As₅SbSe₂Te₇ [P3m1] | rVV10 (remark: doubtful: the gap is so narrow that the bands may be crossed or inverted) | theoretical direct band gap 0.083 eV
K₂Sn₂AsSb [P3m1], ε_[11̄00] = -1%, uniaxial | hybrid DFT (HSE06) (remark: doubtful: the step to a band edge, which was taken from another method's bands, may not hold here) | theoretical direct band gap 0.572 eV
ordered Sn₀.₂₅Ge₀.₇₅Se [Pm], ε_[100] = +2%, uniaxial | GW (G0W0 from PBEsol) | theoretical direct band gap 1.210 eV
elpasolite Cs2LiLaCl6 [Fm-3m] | PBEsol+D3(BJ) | theoretical direct band gap 4.840 eV
ordered AlP₀.₅As₀.₅ [P4̄m2], +3% shear, axes [001] and [110] | hybrid DFT (HSE06) | theoretical direct band gap 2.156 eV
YHF2 [P4/mmm] | HSEsol | theoretical direct band gap 5.561 eV
rock-salt rubidium bromide, (001) in-plane biaxial strain of -1% | PBE0@PBE | theoretical direct band gap 6.298 eV; vs observed: unstrained RbBr (Fm-3m): band gap 7.2 eV
Ga₃Sb₃N₄As₂ [Cm] | DFT (r2SCAN) (remark: doubtful: the gap is so narrow that the bands may be crossed or inverted) | theoretical direct band gap 0.355 eV
K₂TaNbO₆ [P4mm], (001) in-plane biaxial strain of -2% | GW (G0W0 from PBE) | theoretical direct band gap 3.944 eV
Mg2Cd2P2BrCl [C2], +1% uniaxial strain along [010] | HSE06@PBE | theoretical direct band gap 2.695 eV
CsHgBr₃ [P6₃/mmc] | hybrid DFT (HSE06) | theoretical direct band gap 2.562 eV; vs observed: CsHgBr3 (trigonal noncentrosymmetric, P32): band gap 3.0 eV (powder, UV-vis diffuse reflectance)
BiSbI6, sheet, -0.8% biaxial strain in its plane | hybrid DFT (HSE06) | theoretical direct band gap 3.106 eV
HfSiC₂ [P3m1], (0001) in-plane biaxial strain of +1.5% | PW91 | theoretical direct band gap 0.965 eV
SnO₂ (tin dioxide) [P6₃mc], (0001) in-plane biaxial strain of +4.5% | PBE+D3 | theoretical direct band gap 0.232 eV; vs observed: unstrained SnO2 (P42/mnm): band gap 3.5 eV (approximate)
InScN2 [P3m1] | DFT (LDA) | theoretical direct band gap 1.463 eV
zinc-blende cadmium telluride, ε_[111] = -4.5%, uniaxial | GW (G0W0 from LDA) (remark: doubtful: a single step from semilocal orbitals may not be sound here) | theoretical direct band gap 0.787 eV; vs observed: unstrained CdTe (F-43m): band gap 1.5 eV (bulk)
zinc-blende tin carbide, ε_[110] = -0.8%, uniaxial | HSE06@PBE | theoretical direct band gap 1.522 eV
pyrite-type CdS₂ [Pa3̄], ε_[111] = +3%, uniaxial | DFT (r2SCAN) | theoretical direct band gap 1.756 eV
defect stannite zinc indium selenide [I4̄2m] | hybrid DFT (HSE06) | theoretical direct band gap 1.695 eV; vs observed: ZnIn2Se4 (I-42m): band gap 1.82 eV (film, 293 K, optical absorption)
InGaAlP₃ [Cm], ε_[010] = -0.5%, uniaxial | PBE0@PBE | theoretical direct band gap 3.037 eV
CdZn5O6 [P31m], on the lattice of MgZn5O6 | DFT (PBE) | theoretical direct band gap 0.495 eV
K₂Pb₂Se₅ [C2/c] | DFT (PBEsol) | theoretical direct band gap 1.127 eV
SnGe₃Se₃Te [Pm] | SCAN | theoretical direct band gap 0.780 eV
Sn₂SiS₄ [P2₁/c], ε_[010] = +1.5%, uniaxial | HSE06@PBE | theoretical direct band gap 2.627 eV; vs observed: unstrained Sn2SiS4 (monoclinic, P21/c): band gap 2.0 eV